Calculated properties

Experimentally, AuCu3 (Pm-3m) has a formation enthalpy of -29 kJ/mol (320 K).
Task: estimate the PBEsol result for L12 AuCu3 in Pm-3m.
Answer: E_f 0.0 eV/atom

Q: What does PBEsol give for orthorhombic AlCoRh in Fmmm, No. 69?
A: The E_f is -0.1 eV/atom.

Q: What does r²SCAN give for monoclinic V2NiGe2 in C2/m, No. 12?
A: The E_f is -0.2 eV/atom.

Q: What does MACE-MPA-0 (machine-learned potential) give for tetragonal SnPbSe3 in P4/mbm, No. 127?
A: The E_f is -0.2 eV/atom.

Task: estimate the MACE-MPA-0 (machine-learned potential) result for trigonal Co2ZrSb2 in P-3m1, No. 164.
Answer: E_f -0.2 eV/atom

Q: What does PBEsol give for hexagonal Ni2In in P63/mmc?
A: The E_f is -0.1 eV/atom.

Q: What does HSE06 give for orthorhombic Pt5Mo3 in Pbam, No. 55?
A: The E_f is -0.2 eV/atom.

Q: What does SevenNet-0 (machine-learned potential) give for tetragonal BiSO in I4/mmm, No. 139?
A: The E_f is -0.8 eV/atom.

Q: What does MACE-MPA-0 (machine-learned potential) give for tetragonal AuPt6Fe in P4/mmm, No. 123?
A: The E_f is -0.1 eV/atom.

Q: What does PBEsol give for orthorhombic ordered Ba0.25Ca0.75S in Cmmm, No. 65 (ordered, space group P-1)?
A: The E_f is -2.1 eV/atom.

Task: estimate the AM05 result for hexagonal InTi4As3 in P6_3/mmc, No. 194 (remark: doubtful: it includes the strain energy of another functional's geometry).
Answer: E_f -0.7 eV/atom

Q: What does PBEsol give for tetragonal InFe2Ti2 in P4/mbm, No. 127?
A: The E_f is -0.2 eV/atom.